According to PET-OMAD-S (machine-learned potential), LiNaNb2S4 in No. 164 has a volume per atom of 16.4 Å3/atom. According to GGA-PBEsol, AlGa2P2Sb in No. 8 has a volume per atom of 22.7 Å3/atom. According to GGA-PBEsol, MnNi7 in No. 225 has a volume per atom of 10.6 Å3/atom. At the HSE06+D3(BJ) level, S6Sn2Zr in No. 148 shows a volume per atom of 21.9 Å3/atom. According to MACE-MPA-0 (machine-learned potential), ScAuGe in P63mc (+1% uniaxial strain along [11-20]) has a volume per atom of 18.9 Å3/atom. In experiments on unstrained ScAuGe (P63mc), the volume is 18.34 Å³/atom (diffraction). At the SevenNet-l3i5 (machine-learned potential) level, MoNbSi4 in No. 12 (under 1.5 GPa) shows a volume per atom of 14.1 Å3/atom. According to r²SCAN+D3(BJ)-ATM, ClCsO6Ti in No. 149 (+2.4% biaxial strain parallel to (0001)) has a volume per atom of 15.8 Å3/atom. According to GGA-PBEsol, AsBrCdS2 in No. 12 has a volume per atom of 22.7 Å3/atom.